AM05 gives SrCuSeF (P4/nmm) (+2% uniaxial strain along [110]) an energy relative to the unstrained cell of 1.190 meV/atom and a uniaxial stress, positive in tension of 1.200 GPa.

HSE12 predicts that B11 TiAu (P4/nmm) (+3.38% shear strain between [110] and [001]) has a density of states within about 0.2 eV of the Fermi level of 0.338 states/eV per atom, a mean Fermi velocity of 6.242 10⁵ m/s, an energy relative to the unstrained cell of 6.277 meV/atom and a shear stress of 3.631 GPa.

HSE gives tetragonal TaW₅Rh₂ (No. 115) a density of states within about 0.2 eV of the Fermi level of 0.769 states/eV per atom.

r2SCAN+D3(BJ)-ATM gives monoclinic Li₂GaRhO₄ (No. 10) a hole mass (harmonic mean over directions) of 1.994 m_e.

r²SCAN predicts that rhombohedral In₃Ga₂P₃Sb₂ (No. 160) (uniaxially strained by +1% along [1-100]) has an energy relative to the unstrained cell of 0.678 meV/atom and a uniaxial stress, positive in tension of 0.804 GPa.

r²SCAN predicts that MgSn2Bi2 (Cmc21) (on the lattice of MgSn2Sb2) (remark: without LO-TO splitting) has a highest zone-center phonon of 189 cm-1.

vdW-DF3-opt1 gives orthorhombic Ti₂PtAl₃ (No. 65) a formation energy of -0.67 eV/atom.

SevenNet-0+D3(BJ) (machine-learned potential) gives InAl3N3P (Pm) (-0.75% biaxial strain in the (001) plane) a volume of 13.7 Å³/atom.

GGA-PBEsol predicts that orthorhombic Mg₂GeO₄ (magnesium orthogermanate) (No. 74) (under 8 GPa pressure) has a volume of 9.8 Å³/atom. Experiment gives Mg2GeO4 (Fd-3m) at ambient pressure a volume of 10.01 Å³/atom (diffraction).

HSE predicts that tetragonal Ru₂CoAl₃ (No. 123) has a formation energy of -0.71 eV/atom.

PBEsol+SOC gives tetragonal NbNiSi₂ (No. 129) a magnetic moment of 0.05 μB/atom.

r²SCAN predicts that hexagonal Hf₂V₃NbN₆ (No. 187) (same cell size and shape as Hf₂Ta₃NbN₆) has a resistivity at 300 K of 81.1 μΩ cm.

r²SCAN predicts that orthorhombic AlGa₂P₂Sb (No. 44) has a volume of 23.0 Å³/atom.

PET-OMat-S (machine-learned potential) predicts that trigonal BeZn₂SeS₂ (No. 156) has a volume of 19.4 Å³/atom.

HSE gives WC-type ZrSe (P-6m2) a highest zone-centre vibration of the computed cell of 256.8 cm⁻¹.

GGA-PBEsol gives NbCuCo4 (F-43m) a bulk modulus of 230 GPa.

DFT-LDA predicts that LiCa2AgBr6 (R3) (+4.5% uniaxial strain along [1-100], other dimensions held) has a calculated smallest direct gap of 2.847 eV.

HSE predicts that ZrV3B4 (Pmm2) (on the lattice of ZrTa3B4) has a density of states within about 0.2 eV of the Fermi level of 0.321 states/eV per atom.

r²SCAN predicts that rhombohedral Ga₃AlN₂As₂ (No. 160) has a formation energy of -0.25 eV/atom.

optB86b-vdW predicts that La2Pt4ZnAg3 (C222) (+2% biaxial strain in the (100) plane, other dimensions held) has a density of states within about 0.2 eV of the Fermi level of 0.365 states/eV per atom.

r²SCAN gives trigonal CdZn₃Se₂Te₂ (No. 156) a hole mass (harmonic mean over directions) of 0.299 m_e.

EAM (force field) predicts that tetragonal NiCu₂Al (No. 123) has a shear modulus (Hill average) of 20.41 GPa, a Young's modulus (Hill average) of 56.21 GPa, an elastic constant C11 of 87.34 GPa, an elastic constant C12 of 68.93 GPa, an elastic constant C13 of 71.45 GPa and an elastic constant C33 of 85.18 GPa.

r²SCAN predicts that orthorhombic CoPdNi₄ (No. 65) (+0.75% biaxial strain parallel to (001)) has a longest distance from Co to its first shell of neighbours of 2.575 Å and a strain normal to the (001) plane of -0.013 %.

GGA-PBEsol gives rhombohedral Na₃WO₃F₃ (No. 146) (uniaxially strained by +2.4% along [0001]) an energy relative to the unstrained cell of 1.272 meV/atom and a uniaxial stress, positive in tension of 1.280 GPa.